Calculations on a sheet of CaCl₂ with DFT (PBEsol) yield an electron effective mass of 0.95 electron masses. With CHGNet 0.3.0 (machine-learned potential), we obtain for Th2MnN3 (C2/m) a volume of 14.5 Å³ per atom. Calculations on BiCl₃ (P3̄1m) with HSE06@PBE yield a calculated smallest direct gap of 3.900 eV. Calculations on FeNiLuO₄ (R3m) (-3% (0001) biaxial strain) with PET-OMat-S (machine-learned potential) yield an energy relative to the unstrained cell of 19.06 meV/atom and a mean in-plane stress, positive in tension of -8.541 GPa. With r²SCAN+rVV10, we obtain for WTaSe₄ (P3̄m1) (+0.5% (0001) biaxial strain) a density of states within about 0.4 eV of the Fermi level of 0.339 states/eV per atom. Calculations on GaSc₂YN₄ (C2/m) with DFT (PBEsol) yield a formation energy of -1.46 eV per atom. With DFT (PBEsol), we obtain for SnGeSe₂ (R3̄m) a formation energy of -0.34 eV per atom. Calculations on La2IrIn8 (P4/mmm) (+3.6% biaxial strain in the (001) plane) with optB88-vdW yield a volume of 27.1 Å³ per atom. In the lab, unstrained La2IrIn8 (P4/mmm) shows a volume of 24.79 Å³/atom (293 K, diffraction).